Simulation summary

| Crystal | Space group | System | Functional | Remark | Result | observed |
|---|---|---|---|---|---|---|
| Ag$_3$AsSe$_4$ | P-43m, No. 215 | - | LDA | - | near-Fermi-level density of states (DOS, window half-width ≈ 0.4 eV) 0.452 states/eV per atom | - |
| Sn2PtS6 | C2/m | sheet, 2 layers | SevenNet-l3i5+D3(BJ) (machine-learned potential) | - | cleavage energy 0.39 J/m² | - |
| Pt2Cu | I4/mmm | (001) surface, 16.7 Å film | HSE12 | doubtful: it includes the strain energy of another functional's geometry | surface energy γ 1.99 J/m² | - |
| Nb$_5$Au$_2$ | I4/mmm, No. 139 | - | r2SCAN | - | near-Fermi-level density of states (DOS, window half-width ≈ 0.4 eV) 0.876 states/eV per atom | - |
| (110) V$_5$Cr$_4$Ni surface | P4/mmm, No. 123 | 6.1 Å thick layer | HSEsol | - | theoretical band gap E$_g$ 0.00 eV | - |
| Au$_2$AgAl | P4/mmm, No. 123 | - | r²SCAN+D3(BJ) | doubtful | avg. Fermi velocity v$_F$ 10.20 10⁵ m/s | - |
| Mo3S2Se4 | - | As substituting for S (site 2 of 2) in a sheet, 16.7% As | PBEsol | doubtful: the moment doesn't fit the electron count, so bands are partly filled on this k-mesh | net spin magnetisation per cell 0.537 μ_B; largest local spin magnetic moment μ$_{spin}$ 0.079 μ_B | - |
| CeAu4Zn2 | I4/mmm | - | PBEsol | - | a 6.904 Å; lattice constant c 5.277 Å | a = 6.996, c = 5.312 Å (single crystal, single-crystal X-ray diffraction) |
| TiNbWN$_3$ | P3m1, No. 156 | neutral Nb on the W site (Nb$_{\mathrm{W}}$), relative to the pure elements, supercell of 24 atoms | LDA | doubtful: it includes the strain energy of another functional's geometry | E$_f$ -1.85 eV | - |
| ScAuAg | - | film, in (100) orientation,, thickness ≈ 9 Å, Cu substituted for the outermost Ag | PBEsol | - | avg. NN distance r$_{NN}$ 2.713 Å; geometric thickness (center to center of the outermost atoms) 6.832 Å; distance from a substituted site to the nearest host atom in the film 2.647 Å | - |
| (001) B20 MnSi surface | P2$_1$3, No. 198 | 4.5 Å thick layer | PBEsol | - | near-Fermi-level density of states (DOS, window half-width ≈ 0.2 eV) 0.644 states/eV per atom; spin polarisation near the Fermi level -25.53 %; largest local spin magnetic moment μ$_{spin}$ 2.739 μ_B | - |
| (10-10) Mg$_3$IrCu$_2$ surface | P-3m1, No. 164 | 11.4 Å thick layer | TM | doubtful: it includes the strain energy of another functional's geometry | surface energy γ 1.78 J/m² | - |
| Na$_4$LiSbO$_5$ | Cm, No. 8 | - | AM05 | doubtful | directionally averaged hole effective mass (harmonic mean) 6.872 m_0 | - |
| Hf2PdSi2 | C2/m | - | PET-OMat-S (machine-learned potential) | - | minimum optical phonon frequency ω$_{min}$ at the Γ point (imaginary modes negative) 88.26 cm^-1 | - |
| M'-LuTaO$_4$ | - | Y atom occupying a Lu lattice site (Y$_{\mathrm{Lu}}$), 1 out of 4 | DD-r²SCANH | - | theoretical max. energy gap near E$_F$ 6.649 eV; theoretical energy gap between occupied and unoccupied states 6.649 eV | - |
| SrSc$_2$In$_3$ | P4/mmm, No. 123 | neutral Sc monovacancy (V$_{\mathrm{Sc}}$), relative to the pure elements, supercell of 24 atoms | PET-MAD-S 1.6 (machine-learned potential) | - | E$_f$ 0.96 eV | - |